Calculated properties

compound; space group; theory; remark; result; expt.
rock-salt RbF; Fm-3m; DFT-r2SCAN; -; E_f -2.88 eV per atom; formation enthalpy = -131 kcal/mol, or -2.84 eV/atom (rock salt)
dicalcium nitride; R-3m, No. 166; optB86b-vdW; -; "lattice parameter a 3.569 Å; unit-cell parameter c 18.969 Å"; a = 3.62 Å
MoO7TeZn2; P21, No. 4; r2SCAN0; -; atomic volume 14.0 A^3/atom; volume = 14.14 Å³/atom (293 K, diffraction)
Yb2Ti2O7; Fd-3m; LAK; -; "elastic constant C33 362 GPa; elastic constant C44 99.8 GPa; elastic constant C66 99.8 GPa"; -
lithium nickel phosphate; Pnma, No. 62; DFT-PBE; the highest of several in any direction; LO(Γ) frequency 1105 cm⁻¹; -
orthorhombic potassium cyanide; Pmmn, No. 59; DFT-PBEsol; -; "lattice parameter a 4.157 Å; unit-cell parameter c 5.269 Å"; a = 4.192 Å (5 K, neutron powder diffraction, on the paper's own axes)
O8Te3Zn2; C2/c, No. 15; revPBE; it relaxed far from the starting structure; E_f -1.02 eV per atom; formation enthalpy = -1722 kJ/mol (powder, 298.15 K, acid-solution calorimetry in 5 N HCl)
cubic barium zirconate; Pm-3m, No. 221; DFT-r2SCAN; -; atomic volume 14.9 A^3/atom; volume = 14.73 Å³/atom (diffraction)
B12H10O24Zn; P21/c, No. 14; BLYP; -; atomic volume 9.6 A^3/atom; volume = 8.94 Å³/atom (296 K, diffraction)
cubic cobalt(II) oxide; Fm-3m, No. 225; DFT-r2SCAN; -; cohesive energy 4.86 eV per atom; cohesive energy = 911.8 kJ/mol (298 K)
cubic barium fluoride; Fm-3m, No. 225; DFT-HSE06; -; computed bandgap energy 8.72 eV; band gap = 10.6 eV (probably a direct gap, at 298 K, by two-photon absorption)
NaCrSi2O6; C2/c; rVV10; -; "effective isotropic shear modulus μ 71.3 GPa; aggregate Young's modulus 179 GPa; isotropic Poisson's ratio 0.254; elastic constant C11 219 GPa; elastic constant C12 88.2 GPa; elastic constant C13 57.5 GPa"; -
gamma-copper(I) chloride; -; revTPSS; -; "effective isotropic shear modulus μ 6.45 GPa; aggregate Young's modulus 18.6 GPa; isotropic Poisson's ratio 0.442; elastic constant C11 59.4 GPa; elastic constant C12 51.2 GPa; elastic constant C13 51.2 GPa"; shear modulus = 8.9 GPa, Young's modulus = 24.8 GPa, Poisson's ratio = 0.396 (zincblende, Hill average from single-crystal stiffnesses, ultrasonic pulse), C11 = 45.4 GPa (single crystal, 300 K), C12 = 36.2 GPa (sphalerite, 300 K)
zinc chromite; Fd-3m, No. 227; rev-vdW-DF2; -; "effective isotropic shear modulus μ 62.9 GPa; aggregate Young's modulus 170 GPa; isotropic Poisson's ratio 0.348; elastic constant C11 256 GPa; elastic constant C12 151 GPa; elastic constant C13 151 GPa"; -
aragonite-type strontium carbonate; -; DFT-PBEsol; -; "effective isotropic shear modulus μ 31.9 GPa; aggregate Young's modulus 81.9 GPa; isotropic Poisson's ratio 0.284; elastic constant C11 74.6 GPa; elastic constant C12 33.6 GPa; elastic constant C13 43.6 GPa"; shear modulus = 32 GPa (strontianite (aragonite type), single crystal, 298 K, aggregate from single-crystal stiffnesses, Brillouin spectroscopy)
Heusler AlHfPd2; Fm-3m, No. 225; r2SCAN+D3; -; E_f -0.84 eV per atom; -